Calculated properties

Calculations on Zn6TiO8 (space group Fm-3m) with HISS yield a calculated minimum vertical band gap of 4.339 eV.

With RS-DDH, we obtain for K₄AuBr₂Cl (space group P2/m) a calculated minimum vertical band gap of 5.210 eV.

Calculations on CO₂ (space group R3̄c) (at p = 3 GPa) with HISS yield a calculated minimum vertical band gap of 9.925 eV.

With HSE06, we obtain for RbNaCdSnCl₆ (space group R3) a calculated minimum vertical band gap of 3.749 eV.

Calculations on In₃GaSe₂S₂ (space group Cm) (at p = 1.5 GPa) with HSE06+D3(BJ) yield a calculated minimum vertical band gap of 1.918 eV.

Calculations on C₅N₄ (space group R3c) with PBEsol+D3(BJ) yield a calculated minimum vertical band gap of 5.491 eV.

With SCAN0, we obtain for Ba₂H₂O₂ClBr (space group P3m1) a calculated minimum vertical band gap of 6.883 eV.

With HISS+SOC, we obtain for PbSi₃CGe₃ (space group Pmm2) (remark: doubtful) a calculated minimum vertical band gap of 0.914 eV.

Calculations on BiAsO4 (space group Pbcn) with PBEsol+U yield a calculated minimum vertical band gap of 3.010 eV.

Calculations on CaP4 (space group P21/c) with HISS yield a calculated minimum vertical band gap of 2.059 eV.

In the lab, CdAl2S4 (I-4) shows a band gap of 3.82 eV (single crystal, 295 K, transmittance and reflectance). Calculations on CdAl₂S₄ (space group R3̄m) with GW (G0W0 from r2SCAN) yield a calculated minimum vertical band gap of 3.038 eV.

With HSE06, we obtain for Pb3ZnSnTe5 (space group R3m) (remark: doubtful: the gap is so narrow that the bands may be crossed or inverted) a calculated minimum vertical band gap of 0.688 eV.